Computed values

inverse spinel NiGa$_{2}$O$_{4}$ (No. 74)
functional: PBE+U
maximum site-projected spin moment: 1.770 μ_B

MgSnGe$_{2}$N$_{4}$ (No. 8), at 20 GPa
functional: DFT-LDA
electron effective mass: 0.55 m0

VMnNi$_{6}$ (No. 25), +4.5% shear strain between [010] and [100]
functional: SevenNet-0 (machine-learned potential)
E$_{strain}$: 4.254 meV per atom
shear stress τ: 2.692 GPa

Pb2SeTe (C2/m), P2/m order with 50% unlike pairs
functional: PET-MAD-S 1.6 (machine-learned potential)
energy relative to the R$\bar{3}$m ordering: -0.007 meV per atom

ordered Ga$_{0.5}$Sc$_{0.25}$In$_{0.25}$N (No. 10)
functional: GGA-PBEsol
calculated smallest direct gap: 0.950 eV

ordered HfSn$_{0.5}$Ge$_{0.5}$O$_{4}$ (No. 65), +0.75% biaxial strain in the (010) plane
functional: r2SCAN meta-GGA
harmonic mean of the directional hole effective masses: 1.745 m0

BeZnSeTe (No. 156)
functional: GGA-PBE
remark: doubtful
low-frequency dielectric constant: 9.5

ordered Sc$_{0.4}$In$_{0.4}$Al$_{0.2}$N (No. 160)
functional: GGA-PBE
remark: doubtful
harmonic mean of the directional hole effective masses: 0.562 m0

CsCl-type VRu
functional: r2SCAN meta-GGA
average DOS within approximately ±0.2 eV of the Fermi level: 1.487 states/eV per atom
average electron speed at the Fermi level: 3.236 10⁵ m/s

ordered In$_{0.25}$Ga$_{0.25}$Al$_{0.5}$P (No. 115)
functional: WC
calculated band gap: 1.49 eV

Zn4SiGe3N8 (P1), +1.2% uniaxial strain along [010]
functional: r2SCAN meta-GGA
a-axis length: 5.405 angstrom
cell length b: 5.498 angstrom
c: 6.313 angstrom
crystal density: 5.485 g/cm³
⟨d$_{NN}$⟩: 1.855 angstrom
minimum first-shell distance around Si: 1.746 angstrom

Al2PBr (R-3m), at 1 GPa
functional: GGA-PBE
average volume per atom: 20.3 Å3/atom

ordered Mg$_{2}$Sn$_{0.5}$Si$_{0.5}$O$_{4}$ (No. 12)
functional: rigid-ion Morse (force field)
remark: without LO-TO splitting
maximum zone-center phonon frequency (no LO-TO splitting): 824 cm^-1

NbP (I41md), +1.5% biaxial strain in the (110) plane
functional: GGA-PBEsol
remark: without LO-TO splitting
maximum zone-center phonon frequency (no LO-TO splitting): 382 cm^-1
expt.: unstrained NbP (I41md): highest zone-centre phonon 391 cm⁻¹ (single crystal, Raman at room temperature)

KNa$_{2}$PS$_{4}$ (No. 121), on the lattice of KAg2PS4
functional: GGA-PBE
lowest zone-center optical phonon frequency (negative if imaginary): 33.68 cm^-1

AuCo$_{4}$In$_{3}$ (No. 187)
functional: r2SCAN meta-GGA
net magnetic moment μ: 1.00 Bohr magnetons per atom

ordered Ga$_{0.75}$Al$_{0.25}$P (No. 156), -2% uniaxial strain along [0001]
functional: rSCAN
electron effective mass: 0.19 m0

orthorhombic Hf$_2$WNbGe$_8$ (No. 47)
functional: GGA-PBEsol
formation energy from the elements: -0.30 eV per atom

CrNbS$_{4}$ (No. 187)
functional: rVV10
remark: doubtful
average volume per atom: 18.4 Å3/atom

HgPbSe$_{2}$ (No. 156)
functional: MACE-MPA-0 (machine-learned potential)
lowest zone-center optical phonon frequency (negative if imaginary): 16.16 cm^-1

In6P5Sb (Cm), -1% uniaxial strain along [100]
functional: PET-OMAD-S (machine-learned potential)
average volume per atom: 26.7 Å3/atom

PdBi (No. 194)
functional: GGA-PBE
c-axis resistivity–mean free path product: 11.50 10⁻¹⁶ Ω m²

HfWTi$_{3}$C$_{5}$ (No. 160), +1% uniaxial strain along [0001]
functional: GGA-PBEsol
mean ε$_{trans}$: -0.231 %

ordered AlSe$_{0.5}$S$_{0.5}$ (No. 187), +1.6% biaxial strain in the (0001) plane
functional: HSE06@PBE
calculated smallest direct gap: 2.907 eV